DFT results

crystal, symmetry, system, method, result, measured
PdS2, #166, -, HSE06+D3, calculated band gap 0.53 eV, PdS2 (Pbca): band gap 0.7 eV
Cs2BaSe2O6, #166, temperature: 300, "Boltzmann equation in PET-MAD, on a structure that the potential relaxed and DFT didn't", "mean width of the phonons, as a share of their frequency, at 300 K by the Boltzmann equation in a learned potential 18.80 %", -
BiSb2Te3, #164, -, r2SCAN+rVV10, mean absorption of a small sphere in water from 400 to 700 nm 6.6 μm² per μm³, -
HfZr2O3, #189, -, r²SCAN, bulk modulus 213 GPa, -